Task: estimate the PET-OMAD-S (machine-learned potential) result for Fe2Si3 (P-4c2) (+2.25% biaxial strain in the (001) plane).
Answer: volume 12 Å³ per atom

Q: What does DFT-PBEsol give for α-chromium(III) oxide (uniaxial [112̄0] strain of +2.25%, laterally clamped)?
A: The largest spin moment on one atom is 2.153 μB, the energy relative to the unstrained cell is 4.458 meV/atom and the uniaxial stress, positive in tension is 6.798 GPa.
Experimentally, unstrained Cr2O3 (corundum, R-3c) has an ordered moment of 2.76 μB (for Cr).

Task: estimate the DFT (LDA) result for Cd1 Se1 Sn1 Te1 (R3m).
Answer: volume 26 Å³ per atom

Q: What does MS2 give for Al1 Co2 Fe1 (Cmmm) (Cmmm ordered phase, 67% dissimilar pairs)?
A: The magnetic moment is 1.2 μB per atom.
In experiments on Al1 Co2 Fe1 (Fm-3m), the saturation moment per atom is 1.38 μB (at 4.2 or 5 K).

Q: What does DFT-PBEsol give for CSi5 (P-3m1)?
A: The density is 2.563 g/cm³, the mean distance to the nearest neighbour is 2.120 Å, the lattice constant a is 3.552 Å, the lattice constant c is 18.08 Å and the mean distance from the C site to its 4 nearest neighbours is 2.064 Å.

Q: What does GFN1-xTB (tight binding) give for Ir1 Ni3 Si4 (Pm) ((100) biaxial strain, ε = -2%) (remark: doubtful: it relaxed to a cell whose proportions differ from the given one's by over 8%)?
A: The volume is 14 Å³ per atom.

Q: What does DFT-r2SCAN give for Cr1 Hf1 N2 (P4/mmm)?
A: The volume is 11 Å³ per atom.

Task: estimate the DFT-PBE result for Mo1 S4 Zr1 (P6̄m2) (remark: doubtful: it includes the strain energy of another functional's geometry).
Answer: formation energy -1.0 eV per atom

Q: What does PBE0@PBE give for N8 Pb1 Si5 (R3̄m) (cell parameters taken from GeSi₅N₈)?
A: The calculated smallest direct gap is 3.272 eV.

Task: estimate the DFT-r2SCAN result for FeCo3PtNi3 (P-4m2) (remark: doubtful: it includes the strain energy of another functional's geometry).
Answer: formation energy -0.1 eV per atom

Q: What does MACE-MPA-0 (machine-learned potential) give for Al2 Sb5 Sc2 Y1 (R3m) (remark: without LO-TO splitting)?
A: The highest zone-center phonon is 206 cm⁻¹.

Q: What does RPBE give for H3 Na1 Nb1 O1 (P1̄)?
A: The density of states within about 0.4 eV of the Fermi level is 0.166 states/eV per atom.

Q: What does MACE-MPA-0 (machine-learned potential) give for SiGe5Sb8 (Pm)?
A: The bulk modulus is 20 GPa.

Q: What does PET-MAD-S 1.6+D3(BJ) (machine-learned potential) give for ordered In₀.₅Ga₀.₅Se₀.₅Te₀.₅ (P6̄m2) (remark: without LO-TO splitting)?
A: The highest zone-center phonon is 294 cm⁻¹.

Task: estimate the r2SCAN+rVV10 result for Fe1 Ni2 Pd1 (R3m).
Answer: density of states within about 0.2 eV of the Fermi level 0.956 states/eV per atom, mean Fermi velocity 3.323 10⁵ m/s, spin polarisation near the Fermi level -70.42 % and largest spin moment on one atom 3.045 μB

Q: What does EAM (force field) give for Co1 Fe1 Ni1 (Pmm2)?
A: The shear modulus (Hill average) is 55.70 GPa and the Young's modulus (Hill average) is 149.1 GPa.
Measurements on Co1 Fe1 Ni1 (alloy, Fm-3m) find a shear modulus of 65 GPa (isotropic average from single-crystal sound velocities) and a Young's modulus of 174 GPa (isotropic average from single-crystal sound velocities).

Q: What does PBE+U give for Bi1 Co5 Gd4 Ho8 (Immm) (remark: 4f levels left out)?
A: The calculated gap between filled and empty bands at the mesh's k-points, which can be wider than the band gap (0 if under 0.1 eV) is 0.00 eV.

Q: What does PBE0 give for ordered Ge₀.₇₅Si₀.₂₅ (P6̄m2)?
A: The calculated smallest direct gap is 1.422 eV.

Q: What does TPSS give for Al1 Cu1 (Pmmn) (remark: doubtful: it includes the strain energy of another functional's geometry)?
A: The formation energy is -0.1 eV per atom.
When Al1 Cu1 (C2/m) is measured, the formation enthalpy is -9.8 kcal/mol (298 K).

Task: estimate the DFT-PBE result for Ga4AlAs3Sb2 (Cm) (-1.6% biaxial strain in the (001) plane).
Answer: volume 26 Å³ per atom

Q: What does DFT-HSE06 give for Y3TiO6 (P-62m) (+2.25% biaxial strain in the (0001) plane)?
A: The magnetic moment is 0.1 μB per atom.

Q: What does TASK give for ordered GaP₀.₂₅As₀.₇₅ (I4̄2m)?
A: The calculated smallest direct gap is 1.633 eV.
As measured, GaP0.25As0.75 (alloy, F-43m) has a band gap of 1.72 eV (film, photoluminescence).

Task: estimate the DFT-PBE result for Co3 Ge2 Si1 Ti3 (P6̄) (remark: doubtful: it includes the strain energy of another functional's geometry).
Answer: formation energy -0.6 eV per atom

Task: estimate the DFT-PBE result for ordered ZnS₀.₆Se₀.₄ (Cm).
Answer: hole mass (harmonic mean over directions) 0.308 m_e

Task: estimate the DFT (LDA) result for InCuO (C2/c) (at 2.5 GPa) (remark: doubtful: the average over energy may be far from the value at the Fermi level itself, and can even change the other way).
Answer: density of states within about 0.4 eV of the Fermi level 0.211 states/eV per atom

Task: estimate the DFT-r2SCAN result for CdZnS2 (P-6m2).
Answer: calculated smallest direct gap 1.386 eV

Task: estimate the SevenNet-l3i5 (machine-learned potential) result for Al1 Ga2 Gd1 O6 (Cm).
Answer: formation energy -2.5 eV per atom

Q: What does DFT-r2SCAN give for ordered AlP₀.₂₅As₀.₅Sb₀.₂₅ (I4̄2m) (remark: without LO-TO splitting)?
A: The highest zone-center phonon is 409 cm⁻¹.

Task: estimate the DFT-PBEsol result for hexagonal LaBr3 (P63/m) (-2.4% biaxial strain in the (0001) plane).
Answer: volume 30 Å³ per atom
Measurements on unstrained LaBr3 (P63/m) find a volume of 30.98 Å³/atom (diffraction).

Task: estimate the HSEsol result for a sheet of Bi5SbTe9 (+0.5% biaxial strain in its plane).
Answer: calculated smallest direct gap 1.524 eV

Q: What does SevenNet-l3i5 (machine-learned potential) give for ordered HgSe₀.₄Te₀.₆ (R3m) ((001) biaxial strain, ε = +1%)?
A: The lowest optical phonon at the zone centre (negative if imaginary) is 15.28 cm⁻¹.

Task: estimate the HSE06@PBE result for Ba1 Sn1 Te2 (R3̄m) (cell parameters taken from BaHgTe₂).
Answer: calculated smallest direct gap 1.582 eV